First-principles data

DFT-PBE predicts that a sheet of SnBiSbSe4 (remark: doubtful) has an electron affinity of 4.97 eV.

PW91 predicts that NbMoN2 (P-6m2) (-2% biaxial strain in the (0001) plane) has a density of states within about 0.2 eV of the Fermi level of 0.498 states/eV per atom, a mean Fermi velocity of 3.633 10⁵ m/s, an energy relative to the unstrained cell of 17.22 meV/atom and a mean in-plane stress, positive in tension of -13.66 GPa.

Experimentally, CuSbSe2 (Pnma) has a formation enthalpy of -98.4 kJ/mol (at 298 K, by electromotive force measurements). r2SCAN+SOC gives CuSbSe2 (R-3m) a formation energy of -0.11 eV/atom.

WC predicts that NdAuPb (P63mc, no. 186) has a magnetic moment of 1.09 μB/atom.

DFT-r2SCAN predicts that Ru2Co3Ni3 (P4mm, no. 99) has a magnetic moment of 1.31 μB/atom.

In experiments on YAlO3 (perovskite, Pnma), the formation enthalpy is -1813.4 kJ/mol (298 K). PW91 predicts that YAlO3 (yttrium monoaluminate) (R-3c, no. 167) (remark: doubtful: it includes the strain energy of another functional's geometry) has a formation energy of -3.34 eV/atom.

DFT-PBEsol gives rock salt lead(II) telluride (+2.4% biaxial (111) strain at constant perpendicular cell length) an energy relative to the unstrained cell of 10.91 meV/atom and a mean in-plane stress, positive in tension of 2.163 GPa.

DFT-PBE gives Sn2Ge3Pb3 (Pm, no. 6) a density of 6.532 g/cm³, a mean distance to the nearest neighbour of 2.769 Å, a lattice constant a of 6.512 Å, a lattice constant b of 4.563 Å, a lattice constant c of 9.212 Å and a β of the conventional cell of 90.04 °.

DFT-PBE predicts that a 2D slab of ordered PbS0.5Se0.5 (biaxial in-plane strain ε = +1%) (remark: doubtful) has an electron affinity of 3.04 eV.

DFT-PBE gives RuCo (C2/m, no. 12) a lattice constant a of 9.362 Å, a lattice constant b of 2.647 Å, a lattice constant c of 4.464 Å, a density of 10.85 g/cm³, a mean distance to the nearest neighbour of 2.536 Å and a β of the conventional cell of 117.7 °.

As measured, unstrained LaY (phase not stated) has a band gap of 0 eV (a metal, no gap). DFT-PBE predicts that LaY (P3m1, no. 156) (under +0.75% shear between [1-100] and [11-20]) has a calculated band gap of 0.00 eV.

Experiment gives BiSBr (Pnma) a volume of 26.00 Å³/atom (diffraction). PBE+D3(BJ) predicts that demicheleite-(Br) (bismuth sulfide bromide) (Pnma, no. 62) has a volume of 26.8 Å³/atom.

DFT-PBEsol gives PbGeH8 (Amm2, no. 38) a formation energy of 0.21 eV/atom.

DFT-PBE predicts that gahnite (zinc aluminate) ((001) plane strained biaxially by -2.4%) has an energy relative to the unstrained cell of 10.01 meV/atom and a mean in-plane stress, positive in tension of -6.788 GPa.

DFT-r2SCAN predicts that ordered NbAs0.25P0.75 (C2, no. 5) (under +4.5% shear between [001] and [010]) has a mean distance to the nearest neighbour of 2.528 Å, a shortest distance from Nb to its first shell of neighbours of 2.507 Å and a longest distance from Nb to its first shell of neighbours of 2.619 Å.

DFT-PBE gives ordered In0.25Ga0.75P (R3m, no. 160) (uniaxial strain ∥ [1-100]: +2.4%) a mean transverse strain of -0.521 %.